Formula, Symmetry, Case, Method, Remark, Result, lab value
MgTeSe₄, P2/c, -, LAK, -, density of states within about 0.4 eV of the Fermi energy 0.374 states/eV per atom, -
ReMoS₃Te, P3m1, -, rVV10, -, density of states within about 0.2 eV of the Fermi energy 0.409 states/eV per atom, -
niobium tungsten molybdenum carbide (Nb₂WMoC₄), Cm, -, PET-OMat-S (machine-learned potential), -, Voigt–Reuss–Hill shear modulus 176.1 GPa; Hill-averaged Young's modulus 444.4 GPa; polycrystalline Poisson's ratio ν (Hill average) 0.262; longitudinal wave velocity of the polycrystalline aggregate 7.543 km/s; transverse sound velocity vt of the polycrystalline aggregate 4.284 km/s; Debye temperature ΘD from the average sound velocity 635.4 K, -
LuTeF, R3̄m, -, HSE06, without LO-TO splitting, top zone-centre optical mode 423 cm^-1, -
TiB, Pnma, -, r2SCAN, -, lowest zone-centre optic mode frequency (negative when imaginary) 256.5 cm^-1, -
Cu-Ni-Sn compound CuNiSn₄, P4/mmm, -, BEEF-vdW, -, computed energy band gap 0.00 eV, -
lanthanum nickel silicide (LaNi₂Si), R3̄m, -, PBEsol, "doubtful: the average over energy may be far from the value at the Fermi level itself, and can even change the other way", density of states within about 0.2 eV of the Fermi energy 0.707 states/eV per atom, -
wurtzite MgSe, P63mc, +3.6% biaxial strain in the (11-20) plane, r2SCAN, -, "lowest zone-centre optic mode frequency (negative when imaginary) 59.91 cm^-1; isotropic average of the lattice thermal conductivity tensor at 300 K 23.00 W/m·K; κL (⊥ c, 300 K) 22.85 W/m·K; lattice contribution to the c-axis thermal conductivity at 300 K 23.31 W/m·K; direction-averaged lattice contribution to the thermal conductivity at 300 K with every element isotopically pure 25.07 W/m·K", -
Ti₂CSi MAX phase, -, -, PET-OMAD-S (machine-learned potential), -, lowest zone-centre optic mode frequency (negative when imaginary) 122.3 cm^-1, -
In2Ga4PBi5, P3m1, -, PBEsol, without LO-TO splitting, top zone-centre optical mode 313 cm^-1, -
HfPb₂GeO₈, Cmm2, using the HfSn₂GeO₈ cell parameters, HSE06, -, computed energy band gap 2.57 eV, -
Hf-Ti-In compound Hf₃TiIn, Imm2, -, MACE-MPA-0 (machine-learned potential), -, formation enthalpy -0.06 eV/atom, -
CuAuZnGeS₄, I4̄, -, OFR2, -, formation enthalpy -0.39 eV/atom, -
calcium dioxide, Cmcm, -, PBEsol, without LO-TO splitting, top zone-centre optical mode 898 cm^-1, -
rubidium actinium bismuth sulfide (Rb₂AcBiS₄), P2/m, P = 4 GPa, HSE06, without LO-TO splitting, top zone-centre optical mode 277 cm^-1, -
Ti-Ta-In compound Ti₃TaIn₂, P4/mmm, P = 2.5 GPa, PBEsol, -, average volume per atom 17.7 Å³/atom, -
hafnium titanium carbide (Hf₂Ti₂C), P3̄m1, -, HSE06, -, density of states within about 0.2 eV of the Fermi energy 0.424 states/eV per atom; Voigt–Reuss–Hill shear modulus 90.12 GPa; Hill-averaged Young's modulus 220.2 GPa; elastic stiffness c11 287.5 GPa; elastic stiffness c12 84.10 GPa; elastic stiffness c13 49.92 GPa, -
Al-Sc-Pd compound Al₂ScPd₂, C2/m, -, PET-MAD-S 1.6 (machine-learned potential), -, average volume per atom 16.8 Å³/atom, -
CdZn3W4O16, P2, -, r2SCAN, doubtful: it includes the strain energy of another functional's geometry, formation enthalpy -2.12 eV/atom, -
Ru-Al compound Ru₃Al₅, Pmm2, -, PBEsol, -, average volume per atom 14.1 Å³/atom, -
ω-tungsten diboride, -, -, r2SCAN, -, length of lattice vector a 3.010 Å; length of lattice vector c 13.97 Å; ρ_calc 12.45 g/cm3; nearest-neighbor distance averaged over all atoms 1.936 Å, "a = 2.983, c = 13.879 Å (X-ray diffraction); WB2 (hexagonal): density = 12.75 g/cm³"
Rb2CdF2Cl2, I4/mmm, -, LDA, -, effective mass of electrons 0.45 m_0, -
W-Pd compound WPd₂, Immm, -, r2SCAN, -, average volume per atom 14.8 Å³/atom, -
Al₂CS, P4̄m2, -, PET-OMat-S (machine-learned potential), -, elastic stiffness c44 79.31 GPa; polycrystalline Poisson's ratio ν (Hill average) 0.249; longitudinal wave velocity of the polycrystalline aggregate 8.759 km/s; transverse sound velocity vt of the polycrystalline aggregate 5.066 km/s; Debye temperature ΘD from the average sound velocity 671.8 K, -